Crystal	Space group	Functional	Remark	Result	experiment
rhombohedral Tl₂SnAs₂O₆	R3̄m, No. 166	hybrid DFT (HSE06)	-	calculated minimum direct band gap 3.44 eV	-
hexagonal Ga₄SiC₄	P6₃mc, No. 186	hybrid DFT (HSE06)	-	calculated minimum direct band gap 2.78 eV; calculated energy gap including spin-orbit interaction 1.67 eV	-
rhombohedral KTmO₂	R3̄m, No. 166	hybrid DFT (HSE06)	4f levels left out	calculated minimum direct band gap 5.72 eV; calculated energy gap including spin-orbit interaction 5.64 eV	-
SiO2	C2/m	hybrid DFT (HSE06)	-	calculated minimum direct band gap 7.35 eV	SiO2 (P42/mnm): optical gap = 8.75 eV (single crystal, 290 K, optical absorption threshold)
Sr3GdRhO6	R-3c	hybrid DFT (HSE06)	-	calculated minimum direct band gap 4.03 eV	-
tetragonal Sr₄Bi₂S	I4/mmm, No. 139	hybrid DFT (HSE06)	-	calculated minimum direct band gap 0.88 eV; calculated energy gap including spin-orbit interaction 0.40 eV	-
Sr3N2	Ia-3	hybrid DFT (HSE06)	-	calculated minimum direct band gap 1.22 eV; calculated energy gap including spin-orbit interaction 1.19 eV	-
Ba2CaBi2	Cmc21	r2SCAN+rVV10	-	calculated minimum direct band gap 1.21 eV	-
Cu2CdSiSe2S2	C2	hybrid DFT (HSE06)	-	calculated minimum direct band gap 1.88 eV; calculated energy gap including spin-orbit interaction 1.85 eV	-
rhombohedral Bi₃AsTe₃	R3m, No. 160	hybrid DFT (HSE06)	-	calculated minimum direct band gap 0.19 eV; calculated energy gap including spin-orbit interaction 0.00 eV	-
cubic Er₂MgS₄	Fd3̄m, No. 227	hybrid DFT (HSE06)	4f levels left out	calculated minimum direct band gap 2.79 eV	-
Ba3V2O7	I4/mmm	hybrid DFT (HSE06)	-	calculated minimum direct band gap 1.76 eV	-
rhombohedral ScNb₃(PO₄)₆	R3, No. 146	hybrid DFT (HSE06)	-	calculated minimum direct band gap 4.64 eV	-
rhombohedral CsRbSn₂O₃	R3̄m, No. 166	HSE06+D3	-	calculated minimum direct band gap 1.60 eV; calculated energy gap including spin-orbit interaction 1.51 eV; calculated density 5.08 g/cm^3; energy above the convex hull of competing phases 8 meV atom⁻¹	-
rhombohedral KBiTe₂	R3̄m, No. 166	hybrid DFT (HSE06)	-	calculated minimum direct band gap 1.89 eV	-
rhombohedral CuGeAsS	R3m, No. 160	hybrid DFT (HSE06)	-	calculated minimum direct band gap 0.45 eV; calculated energy gap including spin-orbit interaction 0.45 eV	-